Simulation summary

With LDA, we obtain for Zn3SeTeS [Cc, #9] (remark: doubtful: it includes the strain energy of another functional's geometry) a formation energy from the elements of -0.6 eV per atom.
Calculations on TlBr2I [P63/mmc, #194] with HSE06 yield an average volume per atom of 51 Å3/atom.
With rev-vdW-DF2, we obtain for ordered Mg0.25Cd0.25Zn0.5Te [I-4, #82] a hole eff. mass (directional harmonic avg.) of 0.222 m₀.
Calculations on SrZn2Ga [R-3m] with HISS yield an electronic density of states near the Fermi level (within about 0.2 eV) of 0.417 states/eV per atom, an average Fermi velocity of 7.222 10⁵ m/s, a polycrystalline shear modulus in the Voigt-Reuss-Hill approximation of 23.09 GPa, a VRH-averaged elastic modulus E of 58.71 GPa, a Voigt-Reuss-Hill Poisson ratio ν_VRH of 0.272 and a vL (polycrystal) of 3.796 km/s.
With TM, we obtain for MgZnS2 [R3m] (-4.5% biaxial strain in the (0001) plane, other dimensions held) an elastic strain energy of 48.01 meV atom⁻¹ and an avg. in-plane stress (+ = tension) of -8.789 GPa.
With PBEsol, we obtain for Cd3Mn3S2Se4 [P-3m1] (remark: not the ground state; without LO-TO splitting) a top zone-centre optical mode of 253 1/cm.
Calculations on Ga5AlSb6 [P3m1, #156] with DD-RSH-CAM yield a computed bandgap energy of 0.8 eV.
With optB88-vdW, we obtain for TiMnRhSn [F-43m, #216] (on the lattice of TiMnRhGe) a frequency of the lowest Γ-point optical mode (negative values denote imaginary frequencies) of 246.2 1/cm.
Calculations on Zn2CuAs [Fm-3m, #225] with LDA yield an average volume per atom of 14 Å3/atom.
With rev-vdW-DF2, we obtain for RuSi [Immm] an electronic density of states near the Fermi level (within about 0.2 eV) of 0.435 states/eV per atom and an average Fermi velocity of 4.245 10⁵ m/s.
Calculations on K2PdClBr3 [Amm2, #38] with SevenNet-0 (machine-learned potential) yield a formation energy from the elements of -1.3 eV per atom.
Calculations on GaInSb2Te6 [Imm2] with SG4 yield a formation energy from the elements of -0.1 eV per atom.
With r2SCAN, we obtain for Al3AsSb2 [I-4m2] (-3% uniaxial strain along [001]) an elastic strain energy of 4.810 meV atom⁻¹ and an axial stress under uniaxial loading (tensile positive) of -1.821 GPa.
In experiments on CuInO2 (R-3m), the highest zone-centre phonon is 678 cm⁻¹ (3-layer polytype, powder, Raman). With PBEsol+D3, we obtain for delafossite copper indium oxide [R-3m, #166] (remark: without LO-TO splitting) a top zone-centre optical mode of 657 1/cm.
With HSE06, we obtain for Al4N2AsSb [Pmm2] (remark: without LO-TO splitting) a top zone-centre optical mode of 655 1/cm.
With MACE-MPA-0 (machine-learned potential), we obtain for Fe3PtN [Pm-3m, #221] a frequency of the lowest Γ-point optical mode (negative values denote imaginary frequencies) of 105.9 1/cm.